Simulation summary

Experimentally, TbGa2 (P6/mmm) has a volume of 20.25 Å³/atom (diffraction). MACE-MPA-0 (machine-learned potential) predicts that TbGa₂ (space group P6/mmm, #191) has a mean atomic volume of 21.3 Å³/atom.
r2SCAN gives a (112̄0)-oriented surface of BaRhCu₂ (space group R3̄m, #166) (8.5 Å thick layer) a DOS near EF (about ±0.2 eV) of 0.515 states/eV per atom.
PBEsol gives a (0 0 1)-oriented surface of LaIrIn₂ (space group Cmcm, #63) (8.1 Å thick layer) an electron work function of 3.81 eV.
BEEF-vdW predicts that Ta substituting for Nb in Nb2IrRh (space group P4/mmm) (1 in 16) has a substitution energy E_sub of -0.12 eV.
SG4 gives the As_Ge defect (site 3 of 3) in ordered SrSi₀.₂₅Ge₀.₇₅ (space group Pmm2, #25) (sublattice concentration 1/12) (remark: doubtful: it includes the strain energy of another functional's geometry) a substitution energy E_sub of -0.36 eV.
r2SCAN predicts that a (1 1 0)-oriented surface of Mg₃Ir₂Ag (space group P4/mmm, #123) (9.0 Å thick layer) has an electron work function of 4.28 eV.
r2SCAN gives a (0 1 0)-oriented surface of BaMg₂S₃ (space group Immm, #71) (5.2 Å thick layer) an ionization potential (IP) of 5.58 eV.
PBEsol predicts that the Cu_Ni defect in FeNiAs (space group P6̄2m, #189) (sublattice concentration 1/9) (remark: not the ground state) has a DOS near EF (about ±0.4 eV) of 0.787 states/eV per atom, a spin polarization P close to the Fermi level of -47.48 %, a total magnetization of the cell of 11.6 μ_B and a largest on-site spin moment of 1.526 μ_B.
vdW-DF3-opt1 gives a 2D slab of Sc₂CF₂ (space group R3̄m, #166) (1 ML) a conduction band minimum below the vacuum level of 4.24 eV.
r2SCAN+rVV10 predicts that Pd₇GaAs₂ (space group I4/mmm, #139) has a DOS near EF (about ±0.4 eV) of 0.356 states/eV per atom.
LDA predicts that ordered KLi₂Sb₀.₅As₀.₅ (space group Pmm2, #25) has a polycrystalline P-wave velocity of 3.951 km/s, a polycrystalline shear wave velocity of 2.356 km/s and a Debye temperature from elastic constants of 271.4 K.
HSE06 predicts that a 2D slab of CoSBr (space group C2/m, #12) (1 ML) has a computed bandgap of 2.34 eV.
r2SCAN gives the (100) surface of Ga3AlBAs5 (space group Imm2) (5.8 Å film) an electron work function of 5.13 eV.
HSEsol gives a (1 0 0)-oriented surface of MgGa₂GeO₆ (space group C2/c, #15) (8.3 Å thick layer) a computed bandgap of 4.29 eV.
SOGGA11 predicts that a neutral Ni vacancy (site 1 of 5) in MnNi14As (space group P4/mmm) (32-atom cell, from the pure elements) (remark: doubtful: it includes the strain energy of another functional's geometry) has a ΔEf of 0.67 eV.
HSE06 gives Ru substituting for Ge in Bi2Ge3O9 (space group P63/m) (1 in 6) (remark: doubtful: it includes the strain energy of another functional's geometry) a substitution energy E_sub of 3.52 eV.
r2SCAN predicts that Zr₄AuGa (space group P4/mcc, #124) has a DOS near EF (about ±0.4 eV) of 1.095 states/eV per atom.
HISS+SOC predicts that a (1 1 0)-oriented surface of MgNi₂Ga (space group P4/mmm, #123) (4.1 Å thick layer) (remark: doubtful) has a DOS near EF (about ±0.2 eV) of 0.486 states/eV per atom.
MACE-MPA-0 (machine-learned potential) gives Rb4AlIn3Bi4H4 (space group P3m1) a mean atomic volume of 31.3 Å³/atom.
r2SCAN gives a (0 0 1)-oriented surface of YRh₄Ge₂ (space group P4₂/mnm, #136) (3.8 Å thick layer) an electron work function of 4.48 eV.
r2SCAN+rVV10 predicts that the Va_Ti⁰ defect (site 3 of 3) in MgTi₅ (space group P6̄m2, #187) (24-atom simulation cell, Ti-rich chemical potentials) (remark: doubtful: it includes the strain energy of another functional's geometry) has a ΔEf of 2.10 eV.
r2SCAN+rVV10 predicts that Cr2PdTe6 (space group P-31m) has a DOS near EF (about ±0.2 eV) of 0.377 states/eV per atom, a spin polarization P close to the Fermi level of 16.24 % and a largest on-site spin moment of 3.067 μ_B.
r2SCAN+D3(BJ) predicts that the Ta_Zr defect (next to 4 S and 2 Se) in ZrSSe (space group Pm, #6) (sublattice concentration 1/8) (remark: doubtful) has a total magnetization of the cell of 0.997 μ_B and a largest on-site spin moment of 0.355 μ_B.
PBEsol gives a neutral Mg-on-Cu antisite in MgYNiCu (space group F-43m) (32-atom cell, from the pure elements) a ΔEf of 0.59 eV.